Computed values

Q: What does MN12-SX give for GaPS₂Se₂ (P1, #1)?
A: The computed band gap E<sub>g</sub> is 2.99 eV.

Q: What does DFT (PBEsol) give for rhombohedral TiV<sub>5</sub>C<sub>3</sub> (R3, rhombohedral)?
A: The computed band gap E<sub>g</sub> is 0.00 eV.

Q: What does optPBE-vdW give for Ti3TaGe2 (P-3m1)?
A: The computed band gap E<sub>g</sub> is 0.00 eV.

Task: estimate the HSE06 hybrid DFT result for trigonal zinc nitride (Zn<sub>3</sub>N<sub>2</sub>) (P-3m1, trigonal) (remark: doubtful).
Answer: computed band gap E<sub>g</sub> 0.55 eV
As measured, Zn3N2 (anti-bixbyite, Ia-3) has an optical gap of 1.49 eV (direct; sputtered polycrystalline film with about 5 at.% oxygen, Tauc plot).

Q: What does HSE06 hybrid DFT give for monoclinic Li<sub>2</sub>CuGaF<sub>6</sub> (C2/m, monoclinic)?
A: The computed band gap E<sub>g</sub> is 4.27 eV.

Task: estimate the HISS result for tetragonal Cu<sub>3</sub>ZnAl<sub>2</sub> (P4/mmm, tetragonal).
Answer: computed band gap E<sub>g</sub> 0.00 eV

Q: What does r2SCAN meta-GGA give for monoclinic Si<sub>2</sub>GeC (Cm, monoclinic)?
A: The computed band gap E<sub>g</sub> is 1.10 eV.

Task: estimate the DFT-LDA result for α-SrSiO3 (C2/c) (-1.6% biaxial strain in the (100) plane).
Answer: computed band gap E<sub>g</sub> 4.60 eV

Q: What does HSE06 hybrid DFT give for orthorhombic KNa<sub>2</sub>AuSe<sub>2</sub> (Pnnm, orthorhombic)?
A: The computed band gap E<sub>g</sub> is 3.19 eV.

Task: estimate the mTASK result for monoclinic ferrous pyrophosphate (Fe<sub>2</sub>P<sub>2</sub>O<sub>7</sub>) (C2/m, monoclinic) (remark: doubtful: the run may have ended in a false, metastable or unconverged electronic or spin state).
Answer: computed band gap E<sub>g</sub> 0.45 eV

Task: estimate the r²SCAN+rVV10 result for tetragonal Al<sub>7</sub>NP<sub>6</sub> (I-4m2, tetragonal) (keeping the Ga<sub>7</sub>NP<sub>6</sub> lattice).
Answer: computed band gap E<sub>g</sub> 1.75 eV

Q: What does DFT-LDA give for rhombohedral CsRbSrS<sub>2</sub>O<sub>8</sub> (R3m, rhombohedral)?
A: The computed band gap E<sub>g</sub> is 5.49 eV.

Task: estimate the QSGW result for NaCl-type calcium telluride (under an applied pressure of 1.5 GPa).
Answer: computed band gap E<sub>g</sub> 3.15 eV
In the lab, CaTe (Fm-3m) at ambient pressure shows an optical gap of 4.1 eV.

Q: What does HSE06 hybrid DFT give for monoclinic Ba<sub>3</sub>SrMg<sub>2</sub>S<sub>6</sub> (Cm, monoclinic)?
A: The computed band gap E<sub>g</sub> is 3.15 eV.

Q: What does r2SCAN meta-GGA give for trigonal Sn<sub>7</sub>Ge<sub>9</sub> (P3m1, trigonal)?
A: The computed band gap E<sub>g</sub> is 0.00 eV.

Q: What does r2SCAN meta-GGA give for trigonal BaTiNb<sub>2</sub>O<sub>8</sub> (P-3m1, trigonal) (+3% uniaxial deformation along [11-20])?
A: The computed band gap E<sub>g</sub> is 3.35 eV.

Task: estimate the HISS result for ScAu2Sb (I4/mmm).
Answer: computed band gap E<sub>g</sub> 0.00 eV

Q: What does LDA+SOC give for orthorhombic VTi<sub>3</sub>C<sub>4</sub> (Cmmm, orthorhombic)?
A: The computed band gap E<sub>g</sub> is 0.00 eV.

Q: What does DFT (PBEsol) give for monoclinic Cs<sub>2</sub>Cd<sub>2</sub>SnTe<sub>4</sub> (C2/m, monoclinic) (-3% uniaxial deformation along [100])?
A: The computed band gap E<sub>g</sub> is 1.01 eV.

Task: estimate the HSE06 hybrid DFT result for monoclinic HgMnSSe (Cm, monoclinic) (remark: not the ground state).
Answer: computed band gap E<sub>g</sub> 0.90 eV

Task: estimate the HSE06 hybrid DFT result for trigonal MgZn<sub>5</sub>O<sub>6</sub> (P-3m1, trigonal) (under an applied pressure of 3 GPa).
Answer: computed band gap E<sub>g</sub> 3.20 eV

Q: What does HSE12s give for orthorhombic Sn<sub>3</sub>Si<sub>6</sub>C (Imm2, orthorhombic) (ε<sub>biax</sub> = +3% in the (001) plane, all other strains zero)?
A: The computed band gap E<sub>g</sub> is 0.00 eV.

Task: estimate the r2SCAN meta-GGA result for tetragonal Ba<sub>2</sub>Cu<sub>2</sub>CoO<sub>2</sub>S<sub>2</sub> (I4/mmm, tetragonal).
Answer: computed band gap E<sub>g</sub> 0.00 eV

Task: estimate the HSE06 hybrid DFT result for orthorhombic TaW<sub>3</sub>Mo<sub>4</sub> (Pmmm, orthorhombic) (ε<sub>biax</sub> = +1.5% in the (100) plane, all other strains zero).
Answer: computed band gap E<sub>g</sub> 0.00 eV